Calculated properties

SrCaGe (Pnma), temperature: 300, carriers: electrons, doping: 19 / r2SCAN's bands with HSE06's correction to the gap (with spin-orbit coupling) / bandgap calculated with spin–orbit coupling (SOC): 0.86 eV
Pb2OF2 (P42/nmc), gap: HSE06, wavelength: 589, thickness: 500 / HSE06 (with r2SCAN's spin-orbit coupling added) / bandgap calculated with spin–orbit coupling (SOC): 3.70 eV / calculated difference between the minimum direct and fundamental band gaps including spin–orbit coupling: 0.19 eV
tetragonal ordered CdTe0.5Se0.5 (No. 115), gap: G0W0, wavelength: 589, thickness: 500 / G0W0@r2SCAN (with r2SCAN's spin-orbit coupling added) / bandgap calculated with spin–orbit coupling (SOC): 1.38 eV / calculated difference between the minimum direct and fundamental band gaps including spin–orbit coupling: 0.00 eV
Mg2SnGeP4 (I-4), temperature: 900, carriers: electrons, doping: 19 / r2SCAN's bands with HSE06's correction to the gap (with spin-orbit coupling) / bandgap calculated with spin–orbit coupling (SOC): 2.26 eV
triclinic CeHf7O16 (No. 1) / HSE06 hybrid DFT / bandgap calculated with spin–orbit coupling (SOC): 3.56 eV
tetragonal CuAlTe2 (copper aluminum ditelluride) (No. 122), temperature: 900, carriers: electrons, doping: 19 / r2SCAN's bands with HSE06's correction to the gap (with spin-orbit coupling) / bandgap calculated with spin–orbit coupling (SOC): 2.06 eV [measured: CuAlTe2 (I-42d): band gap = 2.06 eV]
Bi2TeS2 (R3m), gap: HSE06, wavelength: 589, thickness: 500 / HSE06 (with r2SCAN's spin-orbit coupling added) / bandgap calculated with spin–orbit coupling (SOC): 0.41 eV / calculated difference between the minimum direct and fundamental band gaps including spin–orbit coupling: 0.00 eV
triclinic ordered Hf0.875Ti0.125O2 (No. 2) / r2SCANh / bandgap calculated with spin–orbit coupling (SOC): 4.26 eV / mass density: 9.53 g cm⁻³ / energy above the convex hull of competing phases: 17 meV per atom
rhombohedral ZnInAsTe (No. 160), temperature: 600, carriers: holes, doping: 19 / r2SCAN's bands with HSE06+D3's correction to the gap (with spin-orbit coupling) / bandgap calculated with spin–orbit coupling (SOC): 0.96 eV
trigonal ordered Cd0.125Zn0.875O (No. 156) / HSE06 hybrid DFT / bandgap calculated with spin–orbit coupling (SOC): 2.21 eV / mass density: 5.83 g cm⁻³ / energy above the convex hull of competing phases: 16 meV per atom
monoclinic ordered Ga0.125Al0.875N (No. 8) / HSE06 hybrid DFT / bandgap calculated with spin–orbit coupling (SOC): 5.23 eV
monoclinic ordered Sr0.75Ca0.25TiO3 (No. 5) / HSE06 hybrid DFT / bandgap calculated with spin–orbit coupling (SOC): 3.60 eV
tetragonal ordered Ca7Cd0.5Zn0.5O8 (No. 123) / HSE06 hybrid DFT / bandgap calculated with spin–orbit coupling (SOC): 4.46 eV / mass density: 3.83 g cm⁻³ / energy above the convex hull of competing phases: 25 meV per atom
triclinic Zr15VO32 (No. 1) / HSE06 hybrid DFT / bandgap calculated with spin–orbit coupling (SOC): 3.33 eV
hexagonal Ba3BiN (No. 194), temperature: 600, carriers: holes, doping: 19 / r2SCAN's bands with HSE06's correction to the gap (with spin-orbit coupling) / bandgap calculated with spin–orbit coupling (SOC): 1.09 eV
CsGaS2-mC16 (C2/c), temperature: 600, carriers: electrons, doping: 19 / r2SCAN's bands with HSE06's correction to the gap (with spin-orbit coupling) / bandgap calculated with spin–orbit coupling (SOC): 4.29 eV
Sr4Hf3TiO12 (P-1) / HSE06 hybrid DFT / bandgap calculated with spin–orbit coupling (SOC): 4.33 eV
orthorhombic LiBiSiO4 (No. 62), gap: HSE06, wavelength: 589, thickness: 500 / HSE06 (with r2SCAN's spin-orbit coupling added) / bandgap calculated with spin–orbit coupling (SOC): 4.05 eV / calculated difference between the minimum direct and fundamental band gaps including spin–orbit coupling: 0.20 eV
orthorhombic K2ZnTe2 (No. 72), temperature: 600, carriers: electrons, doping: 19 / r2SCAN's bands with HSE06's correction to the gap (with spin-orbit coupling) / bandgap calculated with spin–orbit coupling (SOC): 2.70 eV [measured: K2ZnTe2 (Ibam): band gap = 3.0 eV (powder, optical)]
monoclinic BiAuO2 (No. 11), gap: HSE06, wavelength: 633, thickness: 500 / HSE06 (with r2SCAN's spin-orbit coupling added) / bandgap calculated with spin–orbit coupling (SOC): 1.59 eV / calculated difference between the minimum direct and fundamental band gaps including spin–orbit coupling: 0.64 eV
sulvanite-type copper vanadium telluride, temperature: 600, carriers: electrons, doping: 19 / r2SCAN's bands with HSE06's correction to the gap (with spin-orbit coupling) / bandgap calculated with spin–orbit coupling (SOC): 1.01 eV
monoclinic Ti9SnO20 (No. 12) / HSE06 hybrid DFT / bandgap calculated with spin–orbit coupling (SOC): 3.44 eV
stannite Cu2CdSiTe4 (I-42m), temperature: 600, carriers: electrons, doping: 19 / r2SCAN's bands with HSE06's correction to the gap (with spin-orbit coupling) / bandgap calculated with spin–orbit coupling (SOC): 1.12 eV
trigonal MgCd2O3 (No. 164), temperature: 300, bands: hse06, carriers: holes, doping: 19 / derived from HSE06 and from r2SCAN's bands fitted to HSE06's (with spin-orbit coupling) / bandgap calculated with spin–orbit coupling (SOC): 2.09 eV
tetragonal ordered BeSn0.5Ge0.5As2 (No. 82), temperature: 900, carriers: electrons, doping: 19 / r2SCAN's bands with HSE06's correction to the gap (with spin-orbit coupling) / bandgap calculated with spin–orbit coupling (SOC): 1.20 eV
AgBe2AlTe4 (I-42m), temperature: 900, carriers: electrons, doping: 19 / r2SCAN's bands with HSE06+D3's correction to the gap (with spin-orbit coupling) / bandgap calculated with spin–orbit coupling (SOC): 2.10 eV
Hf7ZrO16 (P-1) / HSE06 hybrid DFT / bandgap calculated with spin–orbit coupling (SOC): 5.59 eV
orthorhombic CeZr6O14 (No. 25) / r2SCANh / bandgap calculated with spin–orbit coupling (SOC): 3.40 eV / mass density: 6.27 g cm⁻³ / energy above the convex hull of competing phases: 44 meV per atom
monoclinic Li2Ba6Ti16O39 (No. 12) / r2SCANh / bandgap calculated with spin–orbit coupling (SOC): 3.77 eV / mass density: 4.67 g cm⁻³ / energy above the convex hull of competing phases: 7 meV per atom
InGeTe3 (P-31m), temperature: 900, carriers: electrons, doping: 19 / r2SCAN's bands with HSE06's correction to the gap (with spin-orbit coupling) / bandgap calculated with spin–orbit coupling (SOC): 0.82 eV
tetragonal ordered Mg0.25Cd0.25Zn0.5Te (No. 82), temperature: 300, bands: hse06, carriers: electrons, doping: 19 / derived from HSE06 and from r2SCAN's bands fitted to HSE06's (with spin-orbit coupling) / bandgap calculated with spin–orbit coupling (SOC): 2.04 eV
Cu9In11Se20 (I-4) / HSE06 hybrid DFT / bandgap calculated with spin–orbit coupling (SOC): 0.34 eV